Crystal, Space group, Case, Theory, Remark, Result, measured
Mg5In3, Fmmm, (110) surface, r²SCAN+rVV10, -, surface energy 0.65 J/m2, -
ErZn3P3, P63/mmc, -, DFT-r2SCAN, 4f moments left out, magnetic moment per atom 0.00 Bohr magnetons per atom, -
KSnAs, #186, (10-11) slab, DFT-r2SCAN, may be polar, surface energy 0.53 J/m2, -
YInS3, #62, -, DFT-r2SCAN, -, mean atomic volume 21.1 A^3/atom, -
Mn2Fe3Si, #141, -, DFT-r2SCAN, -, largest atomic magnetic moment 3.10 μ_B; μ0M 0.00 T; absolute value of the spin polarization at EF 0.00 %; FM stabilisation energy against the most favourable competing order -30 meV per magnetic atom, -
KPd2Pb2, #139, -, "r²SCAN, from the optical spectrum", -, intraband plasma frequency 4.46 eV, -
NiTeO3, Pnma, -, "r²SCAN+U with the gap of HSE06, with independent particles", -, thin-film extinction coefficient (k) at λ = 248 nm 0.35; index of refraction of the film at 248 nm 2.94, -
NaCl-type calcium telluride, -, -, r²SCAN+rVV10, -, formation enthalpy -1.93 eV/atom, "formation enthalpy = -65 kcal/mol, or -1.41 eV/atom (NaCl type, 298 K)"
Na2CrO4 (disodium chromate), #63, "gap: own, wavelength: 203, period: 106, width: 32, height: 158", "r²SCAN, with independent particles", -, index of refraction of the film at 203 nm 1.82; thin-film extinction coefficient (k) at λ = 203 nm 0.39, -
Ca5Zr3F22, P21212, -, DFT-r2SCAN, -, mean atomic volume 12.2 A^3/atom, "volume = 12.21 Å³/atom (296 K, diffraction)"
ZrTaC2, #166, -, DFT-r2SCAN, -, formation enthalpy -0.89 eV/atom, -
La2InTe, #63, -, DFT-HSE06, -, magnetic moment per atom 0.00 Bohr magnetons per atom, -